Relaxed structures from a DFT study of Mo on Bi's site in Bi2Se3 (R-3m)

They can include metastable forms and reference structures, such as a clean host or a free molecule. Learned potentials proposed many of the starting structures, and made any amorphous part.

A periodic cell (Bi19MoSe30, charge +2, net moment 1 μB), relaxed in DD-RSH-CAM with forces of up to 0.17 eV/Å left:
50
Lattice="-10.3616 3.5894 0 -4.1447 -4.7858 -9.76 -6.217 -5.9823 9.76" pbc="T T T"
Bi -12.394 -2.376 -7.801
Bi -8.277 -2.426 -7.813
Se -14.499 -3.556 -6.298
Se -10.349 -3.617 -6.286
Se -6.215 -3.624 -6.294
Se -12.398 0.035 -6.287
Se -16.601 -4.782 -3.455
Se -12.468 -4.776 -3.43
Se -8.277 -4.795 -3.436
Se -14.493 -1.217 -3.447
Se -10.332 -1.241 -3.418
Se -6.197 -1.199 -3.439
Bi -18.661 -5.959 -1.938
Bi -14.519 -5.991 -1.93
Bi -10.365 -6 -1.914
Bi -6.232 -5.988 -1.903
Bi -12.469 -2.394 -1.905
Bi -8.308 -2.397 -1.93
Bi -4.149 -2.403 -1.899
Bi -10.355 1.226 -1.931
Se -8.303 -7.2 0
Se -16.588 -7.146 0.032
Se -12.441 -7.15 0.013
Se -4.169 0.015 -0.013
Se -0.042 -0.011 0.02
Se -10.306 -3.618 0.052
Se -8.31 -0.028 0.058
Se -6.001 -3.715 0.182
Se -14.504 -3.358 0.163
Se -12.647 -0.112 0.165
Mo -14.525 -1.209 1.809
Bi -16.543 -4.82 1.89
Bi -12.488 -4.791 1.916
Bi -8.32 -4.734 1.884
Bi -6.239 -1.229 1.911
Bi -2.024 -1.22 1.895
Bi -10.389 -1.141 1.903
Bi -10.355 -8.371 1.959
Se -5.905 -5.815 3.205
Se -4.138 -2.713 3.196
Se -12.715 -2.218 3.222
Se -8.346 -2.366 3.436
Se -14.506 -5.975 3.48
Se -10.354 -5.928 3.452
Se -8.294 -7.206 6.323
Se -14.573 -3.624 6.284
Se -6.234 -3.602 6.295
Se -10.401 -3.547 6.312
Bi -12.442 -4.791 7.836
Bi -8.293 -4.782 7.85

A periodic cell (Bi19MoSe30, charge -1), relaxed in DD-RSH-CAM with forces of up to 0.15 eV/Å left:
50
Lattice="-10.3616 3.5894 0 -4.1447 -4.7858 -9.76 -6.217 -5.9823 9.76" pbc="T T T"
Se -4.148 -4.783 -9.756
Bi -12.421 -2.407 -7.843
Bi -8.297 -2.397 -7.84
Se -14.524 -3.592 -6.328
Se -10.354 -3.61 -6.308
Se -6.242 -3.617 -6.307
Se -12.403 0.021 -6.305
Se -16.584 -4.814 -3.434
Se -12.464 -4.816 -3.426
Se -8.289 -4.817 -3.426
Se -14.52 -1.207 -3.445
Se -10.314 -1.212 -3.418
Se -6.242 -1.21 -3.427
Bi -18.693 -5.991 -1.897
Bi -14.537 -6.011 -1.936
Bi -10.383 -5.997 -1.905
Bi -6.231 -5.988 -1.9
Bi -12.466 -2.405 -1.895
Bi -8.3 -2.383 -1.901
Bi -4.151 -2.393 -1.914
Bi -10.344 1.204 -1.917
Se -16.589 -7.189 0.008
Se -12.432 -7.187 0.017
Se -8.309 -7.2 -0.013
Se -10.361 -3.608 -0.009
Se -8.298 -0.018 -0.004
Se -4.192 -0.006 -0.009
Se -6.05 -3.701 0.101
Se -14.471 -3.366 0.138
Se -12.642 -0.109 0.11
Mo -14.548 -1.199 1.683
Bi -10.369 -8.372 1.938
Bi -16.569 -4.753 1.929
Bi -8.255 -4.802 1.933
Bi -12.459 -4.73 1.902
Bi -6.194 -1.261 1.922
Bi -10.438 -1.22 1.897
Bi -2.107 -1.245 1.913
Se -5.915 -5.812 3.202
Se -4.15 -2.702 3.201
Se -12.743 -2.217 3.197
Se -14.503 -5.953 3.447
Se -8.334 -2.418 3.442
Se -10.339 -5.958 3.462
Se -8.277 -7.2 6.318
Se -14.569 -3.618 6.297
Se -10.388 -3.564 6.317
Se -6.252 -3.625 6.311
Bi -12.475 -4.783 7.874
Bi -8.306 -4.786 7.87

A periodic cell (Bi19MoSe30, charge -1, net moment 2 μB), relaxed in DD-RSH-CAM:
50
Lattice="-10.3616 3.5894 0 -4.1447 -4.7858 -9.76 -6.217 -5.9823 9.76" pbc="T T T"
Bi -12.423 -2.401 -7.83
Bi -8.293 -2.412 -7.838
Se -14.53 -3.595 -6.322
Se -10.359 -3.624 -6.318
Se -6.236 -3.615 -6.31
Se -12.408 0.023 -6.311
Se -16.607 -4.818 -3.44
Se -12.462 -4.809 -3.433
Se -8.298 -4.81 -3.428
Se -14.512 -1.219 -3.447
Se -10.318 -1.225 -3.421
Se -6.227 -1.195 -3.432
Bi -18.688 -5.982 -1.884
Bi -14.542 -6 -1.93
Bi -10.384 -5.989 -1.889
Bi -6.239 -5.996 -1.922
Bi -12.452 -2.413 -1.905
Bi -8.301 -2.385 -1.914
Bi -4.152 -2.392 -1.931
Bi -10.36 1.214 -1.909
Se -16.596 -7.177 0.012
Se -12.441 -7.183 0.015
Se -8.306 -7.202 -0.009
Se -10.354 -3.596 -0.004
Se -8.309 -0.012 -0.002
Se -4.181 -0.014 -0.006
Se -0.026 -0.001 0.006
Se -6.063 -3.688 0.076
Se -14.483 -3.412 0.096
Se -12.599 -0.096 0.086
Mo -14.523 -1.201 1.635
Bi -10.371 -8.368 1.943
Bi -8.252 -4.792 1.928
Bi -16.557 -4.747 1.927
Bi -12.452 -4.747 1.908
Bi -6.211 -1.264 1.909
Bi -2.104 -1.251 1.918
Bi -10.418 -1.219 1.914
Se -5.974 -5.833 3.237
Se -4.166 -2.676 3.218
Se -12.686 -2.254 3.209
Se -14.5 -5.968 3.441
Se -8.32 -2.407 3.446
Se -10.345 -5.951 3.459
Se -8.279 -7.179 6.312
Se -14.566 -3.63 6.321
Se -10.403 -3.555 6.333
Se -6.245 -3.604 6.336
Bi -12.472 -4.793 7.899
Bi -8.3 -4.781 7.875

A periodic cell (Bi19MoSe30, charge -3), relaxed in DD-RSH-CAM:
50
Lattice="-10.3616 3.5894 0 -4.1447 -4.7858 -9.76 -6.217 -5.9823 9.76" pbc="T T T"
Bi -12.362 -2.438 -7.888
Bi -8.266 -2.355 -7.827
Se -10.336 -3.652 -6.376
Se -14.454 -3.56 -6.357
Se -6.236 -3.608 -6.337
Se -12.448 -0.032 -6.325
Se -8.488 -4.711 -3.518
Se -14.462 -1.185 -3.464
Se -16.591 -4.819 -3.403
Se -12.48 -4.8 -3.434
Se -10.339 -1.256 -3.37
Se -6.227 -1.263 -3.41
Bi -6.25 -5.95 -2.016
Bi -18.682 -5.99 -1.861
Bi -14.5 -6.042 -1.915
Bi -10.394 -5.963 -1.879
Bi -8.355 -2.482 -1.871
Bi -4.125 -2.436 -1.87
Bi -10.38 1.167 -1.855
Bi -12.454 -2.454 -1.846
Se -14.747 -3.421 -0.179
Se -8.323 -7.176 -0.063
Se -16.561 -7.218 -0.031
Se -12.449 -7.172 -0.007
Se -10.41 -3.614 0.022
Se -8.215 -0.039 0.006
Se -4.141 -0.013 0.008
Se -10.357 3.575 -0.015
Se -12.577 -0.19 0.15
Se -5.889 -3.834 0.156
Mo -14.346 -1.542 1.713
Bi -6.124 -1.383 1.867
Bi -2.094 -1.296 1.855
Bi -10.375 -8.265 1.969
Bi -8.24 -4.877 1.994
Bi -16.639 -4.841 1.957
Bi -10.283 -1.187 1.965
Bi -12.893 -3.983 2.074
Se -4.09 -2.832 3.124
Se -5.876 -5.937 3.18
Se -14.614 -5.954 3.465
Se -10.164 -6.04 3.535
Se -8.241 -2.44 3.471
Se -12.506 -1.813 3.545
Se -14.575 -3.687 6.344
Se -10.34 -3.598 6.32
Se -8.227 -7.242 6.364
Se -6.217 -3.609 6.354
Bi -12.465 -4.846 7.848
Bi -8.272 -4.759 7.925

A periodic cell (Bi19MoSe30, charge -1, net moment 4 μB), relaxed in DD-RSH-CAM:
50
Lattice="-10.3616 3.5894 0 -4.1447 -4.7858 -9.76 -6.217 -5.9823 9.76" pbc="T T T"
Se -4.164 -4.782 -9.742
Bi -12.417 -2.396 -7.816
Bi -8.282 -2.401 -7.831
Se -14.523 -3.589 -6.316
Se -10.347 -3.618 -6.313
Se -6.232 -3.612 -6.309
Se -12.404 0.033 -6.305
Se -16.598 -4.814 -3.428
Se -12.457 -4.804 -3.422
Se -8.297 -4.8 -3.419
Se -14.504 -1.215 -3.441
Se -10.311 -1.214 -3.411
Se -6.219 -1.183 -3.425
Bi -18.676 -5.976 -1.88
Bi -14.532 -5.999 -1.913
Bi -10.374 -5.982 -1.882
Bi -6.228 -5.987 -1.917
Bi -12.44 -2.404 -1.906
Bi -8.296 -2.381 -1.907
Bi -4.142 -2.385 -1.928
Bi -10.355 1.224 -1.896
Se -16.589 -7.171 0.021
Se -12.435 -7.177 0.018
Se -8.297 -7.192 0.003
Se -10.347 -3.584 -0.002
Se -8.303 -0.002 0.007
Se -4.17 -0.007 0.002
Se -6.059 -3.683 0.08
Se -14.486 -3.407 0.098
Se -12.592 -0.089 0.09
Mo -14.51 -1.189 1.639
Bi -8.243 -4.783 1.929
Bi -16.544 -4.74 1.932
Bi -12.439 -4.744 1.92
Bi -6.204 -1.257 1.918
Bi -2.096 -1.251 1.923
Bi -10.411 -1.211 1.92
Bi -10.362 -8.364 1.955
Se -5.967 -5.824 3.229
Se -4.161 -2.673 3.226
Se -12.683 -2.247 3.216
Se -14.487 -5.958 3.449
Se -8.316 -2.4 3.447
Se -10.337 -5.94 3.465
Se -8.27 -7.17 6.32
Se -14.562 -3.624 6.335
Se -10.394 -3.553 6.343
Se -6.234 -3.596 6.344
Bi -12.463 -4.784 7.903
Bi -8.292 -4.772 7.88

A periodic cell (Bi19MoSe30, charge -3, net moment 2 μB), relaxed in DD-RSH-CAM:
50
Lattice="-10.3616 3.5894 0 -4.1447 -4.7858 -9.76 -6.217 -5.9823 9.76" pbc="T T T"
Se -4.168 -4.779 -9.726
Bi -12.425 -2.406 -7.824
Bi -8.278 -2.41 -7.848
Se -14.528 -3.59 -6.327
Se -10.341 -3.626 -6.334
Se -6.238 -3.622 -6.325
Se -12.401 0.031 -6.323
Se -16.601 -4.824 -3.406
Se -12.449 -4.811 -3.409
Se -8.289 -4.806 -3.408
Se -14.503 -1.22 -3.43
Se -10.309 -1.209 -3.397
Se -6.222 -1.172 -3.421
Bi -18.683 -5.964 -1.866
Bi -14.529 -5.989 -1.895
Bi -10.37 -5.97 -1.87
Bi -6.226 -5.982 -1.907
Bi -12.433 -2.4 -1.905
Bi -8.294 -2.372 -1.91
Bi -4.145 -2.382 -1.935
Bi -10.364 1.235 -1.884
Se -16.59 -7.167 0.025
Se -12.433 -7.17 0.021
Se -8.297 -7.187 0.01
Se -10.335 -3.588 -0.002
Se -8.313 -0.01 0.011
Se -4.168 -0.013 -0.001
Se -6.054 -3.679 0.056
Se -14.48 -3.417 0.091
Se -12.602 -0.089 0.076
Mo -14.516 -1.189 1.622
Bi -12.428 -4.751 1.912
Bi -8.226 -4.786 1.94
Bi -16.529 -4.742 1.933
Bi -6.214 -1.257 1.905
Bi -2.098 -1.264 1.907
Bi -10.418 -1.221 1.93
Bi -10.359 -8.376 1.954
Se -5.933 -5.822 3.233
Se -4.18 -2.679 3.207
Se -12.714 -2.248 3.201
Se -14.48 -5.968 3.431
Se -10.331 -5.931 3.449
Se -8.325 -2.391 3.442
Se -8.255 -7.161 6.328
Se -14.577 -3.623 6.351
Se -6.225 -3.598 6.355
Se -10.398 -3.547 6.371
Bi -12.48 -4.779 7.916
Bi -8.296 -4.759 7.875
